Simulation summary

compound; symmetry; case; observed; functional; remark; result
ordered MoS₀.₂₅Se₁.₇₅; No. 6; -0.75% biaxial strain in the (001) plane; -; rev-vdW-DF2; -; "a-axis lattice constant 5.645 Å; lattice parameter b 3.261 Å; c lattice constant 13.00 Å; mass density 6.721 g/cm³; mean nearest-neighbour distance 2.502 Å; shortest bond length from Se to its first coordination sphere 2.530 Å"
PdPb₄ intermetallic; No. 68; +1% uniaxial strain along [010]; -; GGA-PBEsol; -; "a-axis lattice constant 6.704 Å; lattice parameter b 12.32 Å; c lattice constant 6.528 Å; mass density 11.52 g/cm³; mean nearest-neighbour distance 2.862 Å; shortest bond length from Pd to its first coordination sphere 2.862 Å"
WSnS3Te; P3m1; -; -; r2SCAN+D3(BJ); -; "a-axis lattice constant 3.498 Å; c lattice constant 12.57 Å; mass density 6.561 g/cm³; mean nearest-neighbour distance 2.568 Å"
VSnS4; P2/m; -1.5% biaxial strain in the (100) plane; -; PBE+D3(BJ); -; "a-axis lattice constant 5.499 Å; lattice parameter b 3.395 Å; c lattice constant 6.173 Å; mass density 4.293 g/cm³; mean nearest-neighbour distance 2.403 Å; shortest bond length from V to its first coordination sphere 2.368 Å"
GaAl₂P₂As; No. 44; -; -; GGA-PBEsol; -; "a-axis lattice constant 3.915 Å; lattice parameter b 11.73 Å; c lattice constant 5.525 Å; mass density 3.410 g/cm³; mean nearest-neighbour distance 2.377 Å; shortest bond length from P to its first coordination sphere 2.363 Å"
Al3BSb4; P-43m; -; -; GGA-PBE; -; "a-axis lattice constant 5.996 Å; mass density 4.458 g/cm³; mean nearest-neighbour distance 2.489 Å; shortest bond length from Sb to its first coordination sphere 2.376 Å; longest Sb bond length in the first coordination shell 2.678 Å"
FeCoNi₂ intermetallic; No. 25; -1% biaxial strain in the (001) plane; -; GGA-PBEsol; -; "a-axis lattice constant 3.447 Å; lattice parameter b 3.456 Å; c lattice constant 7.047 Å; mass density 9.186 g/cm³; mean nearest-neighbour distance 2.441 Å; shortest bond length from Co to its first coordination sphere 2.440 Å"
wurtzite InSb; -; -; "InSb (P63mc): a = 4.571, c = 7.522 Å (nanostructure, X-ray diffraction); InSb (cubic, F-43m): density 5.78 g/cm³"; r²SCAN; -; "a-axis lattice constant 4.624 Å; c lattice constant 7.611 Å; mass density 5.574 g/cm³; mean nearest-neighbour distance 2.837 Å; shortest bond length from In to its first coordination sphere 2.837 Å; longest In bond length in the first coordination shell 2.847 Å"
ScFePd; Imma; -; -; GGA-PBE; -; "a-axis lattice constant 4.896 Å; lattice parameter b 5.354 Å; c lattice constant 7.381 Å; mass density 7.112 g/cm³; mean nearest-neighbour distance 2.653 Å"
SrPbZr₂O₆ (strontium lead zirconium oxide); No. 25; at 2.5 GPa; -; GGA-PBE; -; "a-axis lattice constant 4.138 Å; lattice parameter b 8.306 Å; c lattice constant 4.230 Å; mass density 6.547 g/cm³; mean nearest-neighbour distance 2.158 Å; shortest bond length from Sr to its first coordination sphere 2.705 Å"
Lu₃NiGa₅ intermetallic; No. 189; -; -; GGA-PBE; -; "a-axis lattice constant 6.789 Å; c lattice constant 4.175 Å; mass density 9.289 g/cm³; mean nearest-neighbour distance 2.683 Å; shortest bond length from Lu to its first coordination sphere 2.770 Å; longest Lu bond length in the first coordination shell 3.562 Å"
CsPbClI₂; No. 47; at 2 GPa; -; GGA-PBE; -; "a-axis lattice constant 4.443 Å; lattice parameter b 5.534 Å; c lattice constant 8.336 Å; mass density 5.099 g/cm³; mean nearest-neighbour distance 3.192 Å; shortest bond length from Pb to its first coordination sphere 2.767 Å"
TaZn₂ intermetallic; No. 227; -0.5% uniaxial strain along [111]; -; GGA-PBE; -; "a-axis lattice constant 7.092 Å; mass density 11.61 g/cm³; mean nearest-neighbour distance 2.646 Å; shortest bond length from Zn to its first coordination sphere 2.502 Å; longest Zn bond length in the first coordination shell 2.513 Å; strain averaged over the two transverse directions 0.126 %"
Li₄CuAsF₃; No. 191; +2.25% uniaxial strain along [0001]; -; GGA-PBEsol; doubtful: the cell may not be fully relaxed; "a-axis lattice constant 5.143 Å; mass density 3.219 g/cm³; mean nearest-neighbour distance 2.001 Å; shortest bond length from Li to its first coordination sphere 1.854 Å; longest Li bond length in the first coordination shell 1.854 Å; strain averaged over the two transverse directions -0.439 %"
InGa3P3As; P3m1; -; -; GGA-PBE; -; "a-axis lattice constant 4.004 Å; c lattice constant 13.22 Å; mass density 4.450 g/cm³; mean nearest-neighbour distance 2.426 Å"
La₂ScAlO₆ (lanthanum scandium aluminum oxide); No. 148; -2% biaxial strain in the (0001) plane; -; GGA-PBEsol; -; "a-axis lattice constant 5.445 Å; c lattice constant 13.56 Å; mass density 6.377 g/cm³; mean nearest-neighbour distance 2.002 Å; shortest bond length from La to its first coordination sphere 2.376 Å; longest La bond length in the first coordination shell 2.376 Å"
moganite (SiO₂); -; -; SiO2 (hexagonal quartz-like): density 2.65 g/cm³; GGA-PBEsol; -; "a-axis lattice constant 13.90 Å; lattice parameter b 4.929 Å; c lattice constant 8.795 Å; mass density 2.552 g/cm³; mean nearest-neighbour distance 1.620 Å; conventional unit-cell parameter β 128.9 deg"
PbTi2SnO6; P4/mmm; -; -; GGA-PBE; -; "a-axis lattice constant 3.956 Å; c lattice constant 7.911 Å; mass density 6.944 g/cm³; mean nearest-neighbour distance 2.138 Å"
CdZnSeTe; No. 156; -; -; GGA-PBEsol; -; "a-axis lattice constant 4.264 Å; c lattice constant 7.132 Å; mass density 5.684 g/cm³; mean nearest-neighbour distance 2.587 Å; shortest bond length from Te to its first coordination sphere 2.627 Å; longest Te bond length in the first coordination shell 2.745 Å"
Y₂Cu₉Co₃As₇ (yttrium copper cobalt arsenide); No. 174; -; -; GGA-PBE; -; "a-axis lattice constant 9.692 Å; c lattice constant 3.852 Å"
ordered Si₀.₅Ge₀.₂₅Sn₀.₂₅; No. 115; -0.5% biaxial strain in the (110) plane; -; r²SCAN; -; "a-axis lattice constant 4.079 Å; c lattice constant 5.771 Å; mass density 4.280 g/cm³; mean nearest-neighbour distance 2.469 Å; shortest bond length from Sn to its first coordination sphere 2.562 Å; longest Sn bond length in the first coordination shell 2.562 Å"
CoPt2Ni; R-3m; -; -; GGA-PBEsol; -; "a-axis lattice constant 2.670 Å; c lattice constant 25.32 Å; mass density 16.19 g/cm³; mean nearest-neighbour distance 2.609 Å"
Mo3ReS8; Imm2; -1.5% uniaxial strain along [100]; -; PBE+D3(BJ); -; "a-axis lattice constant 3.086 Å; lattice parameter b 24.18 Å; c lattice constant 5.470 Å; mass density 5.944 g/cm³; mean nearest-neighbour distance 2.388 Å; shortest bond length from Mo to its first coordination sphere 2.389 Å"
Ir₂Se₃ (iridium selenide); No. 60; +3% biaxial strain in the (001) plane; -; GGA-PBEsol; -; "a-axis lattice constant 9.149 Å; lattice parameter b 6.509 Å; c lattice constant 6.284 Å; mass density 11.03 g/cm³; mean nearest-neighbour distance 2.472 Å; shortest bond length from Ir to its first coordination sphere 2.450 Å"